Simulation summary

compound  symmetry  system  theory  remark  result  observed
Ba2SrTi3O9  P4mm  -2.4% biaxial strain in the (001) plane  GGA-PBE  -  cell volume per atom 13.1 A^3/atom  -
ordered NiSi0.25Ge0.75  Cm  ε_[100] = -2.4%, uniaxial  GGA-PBE  -  DOS within ~0.2 eV of EF 0.377 states/eV per atom  -
KLiMn3Se6  C2  at 12 GPa  r²SCAN  -  net magnetic moment μ 0.09 μB/atom  -
pyrochlore silver tantalate  -  -  GGA-PBE  -  hole eff. mass (directional harmonic avg.) 1.114 m_0  -
chalcopyrite zinc germanium diarsenide  -  ε_[001] = +1.5%, uniaxial  LDA  -  lowest ω_opt(Γ) (< 0 if imaginary) 69.36 cm^-1  -
magnesium nickel hydride (MgNiH2)  P4/mmm  -  GGA-PBEsol  -  cell volume per atom 8.3 A^3/atom  -
Al2GaBAs4  Cm  -  LDA  doubtful: it includes the strain energy of another functional's geometry  ΔEf -0.19 eV per atom  -
CoPtNi6 intermetallic  P4/mmm  -  LDA  -  net magnetic moment μ 0.72 μB/atom  -
Ba2RbPCl2  P-6m2  -  PET-OMat-S (machine-learned potential)  -  cell volume per atom 36.8 A^3/atom  -
In2S3  -  sheet, on the lattice of Sb2S3  GGA-PBEsol  -  hole eff. mass (directional harmonic avg.) 0.596 m_0  -
V6FeAu intermetallic  Pm-3  using the V6FeNi cell parameters  GGA-PBEsol  -  mean distance to the closest neighbouring atom 2.285 angstrom; average distance from the Au site to its 12 nearest neighbors 2.594 angstrom  -
Ga4SbAs3  P-43m  -  GGA-PBEsol  doubtful  calculated density 5.380 g/cm3  -
HgSr2B2O6  R-3m  -3% biaxial (0001) strain at constant perpendicular cell length  GGA-PBE  -  CBM effective mass 0.36 m_0  -
scandium lead tantalum oxide (ScPb2TaO6)  Amm2  +4.5% biaxial (100) strain at constant perpendicular cell length  GGA-PBE  -  CBM effective mass 0.43 m_0  -
ordered Hf0.5Zr0.5S2  P-3m1  +4.5% biaxial (0001) strain at constant perpendicular cell length  LDA  without LO-TO splitting  maximum zone-center phonon frequency (no LO-TO splitting) 314 cm^-1  -
palladium boride (PdB)  Pnma  using the CoB cell parameters  GGA-PBEsol  -  mean distance to the closest neighbouring atom 1.914 angstrom; average distance from the Pd site to its 7 nearest neighbors 2.098 angstrom  -
ordered TaWSe3.5Te0.5  P3m1  -  PBE+D3(BJ)  -  cell volume per atom 21.1 A^3/atom  -
Cu2NCl  P-4m2  -  SevenNet-l3i5 (machine-learned potential)  doubtful: it relaxed to a cell whose proportions differ from the given one's by over 8%  lowest ω_opt(Γ) (< 0 if imaginary) 55.01 cm^-1  -
ditantalum pentoxide  Cmmm  -  r²SCAN  -  a 3.845 angstrom; cell parameter along the b axis 13.06 angstrom; lattice parameter c 3.865 angstrom; calculated density 7.564 g/cm3; mean distance to the closest neighbouring atom 1.936 angstrom  Ta2O5 (phase not stated): density = 8.2 g/cm³ (given as specific gravity)
yttrium gallium aluminum nitride (YGa2AlN4)  Pm  -  GGA-PBE  -  average distance from the Y site to its 4 nearest neighbors 2.217 angstrom  -
ordered Ba0.5Sr0.5HfO3  Pmm2  at a pressure of 3 GPa  GGA-PBEsol  -  CBM effective mass 0.45 m_0  -
silver mercury hydride (AgHgH3)  Pm-3m  using the NaHgH3 cell parameters  r²SCAN  -  DOS within ~0.2 eV of EF 0.158 states/eV per atom  -
β-tridymite silicon(IV) oxide  -  at a pressure of 2 GPa  GGA-PBE  -  cell volume per atom 17.1 A^3/atom  SiO2 (P63/mmc) at ambient pressure: volume = 15.23 Å³/atom (diffraction)
ordered In0.75Ga0.25Te0.5Se0.5  -  two-dimensional structure, +2% in-plane uniaxial strain perpendicular to the shortest lattice vector, other dimensions fixed  HSE  -  VBM depth below vacuum 6.07 eV  -
ZnGa6SiN8  P-42m  +1.2% shear strain between [110] and [001]  GGA-PBEsol  -  CBM effective mass 0.19 m_0  -
TiSrGeO5  P21/c  under biaxial strain of +1.2% in the (001) plane  GGA-PBEsol  -  maximum first-shell Sr–neighbour separation r_max 2.611 angstrom; εzz (z normal to the (001) plane) -0.826 %  -
ordered K0.5Na0.5I  R-3m  under biaxial strain of +1.5% in the (0001) plane  GGA-PBEsol  without LO-TO splitting  maximum zone-center phonon frequency (no LO-TO splitting) 146 cm^-1  -
WTeMoO9  P3m1  under +4.5% shear between [0001] and [1-100]  CHGNet 0.3.0 (machine-learned potential)  -  E_strained − E_unstrained 16.27 meV atom⁻¹; shear stress τ 7.401 GPa  -
L12 Pd3Sn  Pm-3m  -  rev-vdW-DF2  -  lowest ω_opt(Γ) (< 0 if imaginary) 107.4 cm^-1  -
PbSi7C8  P3m1  at a pressure of 4 GPa  LDA  -  volume change -1.855 %  -
HfSnO4  I41md  at 15 GPa  HSE06@PBE  -  theoretical energy band gap 4.69 eV  -
lithium lanthanum iron oxide (LiLa2FeO6)  R-3  +2.4% biaxial (0001) strain at constant perpendicular cell length  HSE  doubtful: the step to a band edge, which was taken from another method's bands, may not hold here  theoretical energy band gap 2.45 eV  -